First-principles data

## naquite (iron monosilicide), +3% uniaxial strain along [110]
GLLB-SC results
calculated minimum direct band gap: 0.356 eV
measured: unstrained FeSi (cubic FeSi (B20), P213): smallest direct gap 0.07 eV (single crystal, 7 K, spectroscopic ellipsometry)

## Mo₃Se₄Te₂ in P3m1, trigonal
LDA results
calculated minimum direct band gap: 0.800 eV

## Br₃F in Cmc2₁, orthorhombic, at 2 GPa
LDA results
calculated minimum direct band gap: 1.579 eV

## YDS in P2₁/m, monoclinic, -0.5% biaxial strain in the (010) plane
HSE06 results
calculated minimum direct band gap: 7.218 eV

## Ba₉Ge₄O in I4/m, tetragonal
HSE06 results
calculated minimum direct band gap: 0.543 eV

## CaGaAsO in P6₃mc, hexagonal, +2.25% shear strain between [0001] and [1-100]
r²SCAN results
calculated minimum direct band gap: 2.200 eV

## o-hafnium dioxide in Pca2₁, orthorhombic, -2.25% uniaxial strain along [001], other dimensions held
mBJ results
calculated minimum direct band gap: 6.299 eV
measured: unstrained HfO2 (monoclinic, P21/c): smallest direct gap 5.61 eV (powder, 300 K, diffuse reflectance)

## kyanite (Al2SiO5) in P-1, -1% biaxial strain in the (001) plane
DD-r²SCANH results
remark: doubtful: a label or description may not fit the structure that was computed
calculated minimum direct band gap: 10.01 eV
measured: unstrained Al2SiO5 (kyanite, P-1): band gap 9.4 eV (300 K, normal-incidence specular reflectance)

## MgLi₂TiS₄ in I4̄2m, tetragonal
r²SCAN-L results
calculated minimum direct band gap: 2.483 eV

## zinc(II) oxide in R3m, rhombohedral, -3% biaxial strain in the (10-10) plane
TASK results
calculated minimum direct band gap: 1.992 eV
measured: unstrained ZnO (P63mc): band gap 3.4 eV

## PtC₂O₄ in P2₁/c, monoclinic
LDA results
calculated minimum direct band gap: 1.395 eV

## double perovskite Ba₂YSbO₆
GGA-PBEsol results
calculated minimum direct band gap: 3.904 eV

## Ba3Mg4Zn2Sb6 in P31m, -2.4% uniaxial strain along [11-20], other dimensions held
M06-SX results
calculated minimum direct band gap: 1.330 eV

## C₅H₁₃N₃O₃ in P1̄, triclinic, +2% biaxial strain in the (001) plane, other dimensions held
r²SCAN0 results
calculated minimum direct band gap: 6.806 eV

## CuBiO2 in P63/mmc
LDA results
calculated minimum direct band gap: 1.185 eV

## Zn₇S₃Se₄ in Imm2, orthorhombic, +1% biaxial strain in the (001) plane, other dimensions held
HSE06 results
calculated minimum direct band gap: 2.513 eV

## Pb₂Zn₃Se₃Te₂ in R3m, rhombohedral, at 1 GPa
GW (G₀W₀@r²SCAN) results
calculated minimum direct band gap: 1.570 eV

## thortveitite-type magnesium pyroarsenate, +2% uniaxial strain along [010], other dimensions held
HSE06 results
calculated minimum direct band gap: 5.267 eV
directional harmonic mean hole mass ⟨1/mh*⟩⁻¹: 1.384 m0
median of the optical transition energies: 12.44 eV

## CdTiO3 in Pnma, +1.6% uniaxial strain along [001], other dimensions held
HSE06 results
calculated minimum direct band gap: 3.648 eV
median of the optical transition energies: 6.794 eV
measured: unstrained CdTiO3 (Pnma): band gap 2.8 eV (powder, diffuse reflectance)

## CsRbPtH₄ in I4̄m2, tetragonal
r²SCAN results
calculated minimum direct band gap: 3.002 eV

## GaB₃N₂P₂, two-dimensional structure, +2% uniaxial strain in its plane, at right angles to a shortest lattice vector, other dimensions held
GW (G₀W₀@r²SCAN) results
calculated minimum direct band gap: 3.822 eV

## C₈H₁₀INO in P1̄, triclinic
r²SCAN+D3(BJ) results
calculated minimum direct band gap: 2.387 eV

## ordered Ag₂ZnSn₀.₅Si₀.₅O₄ in P1, triclinic, -1.6% biaxial strain in the (100) plane
GW (G₀W₀@r²SCAN) results
calculated minimum direct band gap: 1.491 eV

## As₂S₂Se in R3m, rhombohedral
DD-RSH-CAM results
calculated minimum direct band gap: 1.096 eV

## In₆AlSb₇ in R3m, rhombohedral, -1.5% uniaxial strain along [1-100]
HSE06 results
calculated minimum direct band gap: 0.464 eV

## ordered Mg₀.₅Cd₀.₅Te in Amm2, orthorhombic, +3% uniaxial strain along [010], other dimensions held
revM11 results
calculated minimum direct band gap: 6.166 eV
median of the optical transition energies: 9.727 eV

## zinc metasilicate in Ibam, orthorhombic, -1% uniaxial strain along [001]
MS1 results
calculated minimum direct band gap: 4.079 eV

## Sc₂GeO₄ in R3̄m, rhombohedral, at 1.5 GPa
HSE06 results
calculated minimum direct band gap: 3.243 eV

## KYHfTiO6 in F-43m, at 8 GPa
PBE0 results
calculated minimum direct band gap: 4.612 eV

## SeOCl2 in Pca21
revTPSS results
calculated minimum direct band gap: 3.611 eV

## SrNiSeO₆ in P312, trigonal
HSE06 results
calculated minimum direct band gap: 3.160 eV

## ordered Al₀.₅Ga₀.₅S in Cm, monoclinic
HSE06+D3 results
calculated minimum direct band gap: 2.915 eV
directional harmonic mean hole mass ⟨1/mh*⟩⁻¹: 0.651 m0